First-principles data

We ran r²SCAN on a sheet of AgF and found that its EA is 5.4 eV.
When cubic Li$_{3}$Ag (Fm$\bar{3}$m) is calculated with PBEsol, the density of electronic states g(E) within roughly 0.2 eV on either side of the Fermi level is 0.374 states/eV per atom, the mean carrier speed at the Fermi energy is 7.494 10⁵ m/s, the polycrystalline shear modulus in the Voigt-Reuss-Hill approximation is 8.25 GPa, the VRH-averaged elastic modulus E is 22.55 GPa, the elastic constant C$_{11}$ is 30.14 GPa and the elastic constant C$_{12}$ is 27.54 GPa.
We ran PBEsol on Ni2CuIn3 (Cmmm) and found that its density of electronic states g(E) within roughly 0.2 eV on either side of the Fermi level is 0.429 states/eV per atom.
When Zn2As2O7 (C2/m) (+2% uniaxial strain along [010], other dimensions held) is calculated with CHGNet 0.3.0 (machine-learned potential), the E$_{strain}$ is 1.873 meV per atom and the uniaxial stress σ (positive in tension) is 2.389 GPa.
We ran rev-vdW-DF2 on SnPb3S4 (Pm) and found that its atomic volume is 26 A^3/atom.
We ran PBE on tetragonal perovskite lead titanium oxide (+2% biaxial strain parallel to (001)) and found that its E$_{strain}$ is 5.189 meV per atom and its average in-plane normal stress (+ tensile, − compressive) is 2.731 GPa.
When VMo2S3Se3 (P3m1) is calculated with PBE+D3(BJ), the density of electronic states g(E) within roughly 0.2 eV on either side of the Fermi level is 0.201 states/eV per atom, the spin polarization ratio near the Fermi energy is -40.61 % and the largest local spin magnetic moment μ$_{spin}$ is 0.673 Bohr magnetons.
We ran WC on monoclinic MoTiCr$_{2}$N$_{4}$ (P2/m) and found that its computed band gap E$_{g}$ is 0.0 eV.
When rhombohedral MgInAlO$_{4}$ (R3m) is calculated with PBE+D3(BJ), the hole effective mass (harmonic mean over directions) is 2.696 m_e.
When hexagonal WMo$_{2}$C$_{3}$ (P$\bar{6}$m2) (external pressure of 6 GPa) is calculated with PBEsol, the lattice constant a is 2.878 Å, the lattice constant c is 8.407 Å, the density is 11.34 g/cm3, the avg. NN distance r$_{NN}$ is 2.172 Å, the smallest first-neighbour distance of tungsten is 2.177 Å and the distance from tungsten to the furthest atom in its first coordination sphere is 2.177 Å.
When tetragonal KCu$_{4}$Se$_{3}$ (P4/mmm) (under uniaxial strain of +1.2% in the [100] direction) is calculated with optB86b-vdW, the computed band gap E$_{g}$ is 0.0 eV. When unstrained KCu4Se3 (P4/mmm) is measured, the band gap is 0 eV (metallic, no gap).
When tetragonal Li$_{6}$SnWS$_{8}$ (P$\bar{4}$2m) is calculated with HSE06 (remark: doubtful: the step to a band edge, which was taken from another method's bands, may not hold here), the computed band gap E$_{g}$ is 0.7 eV.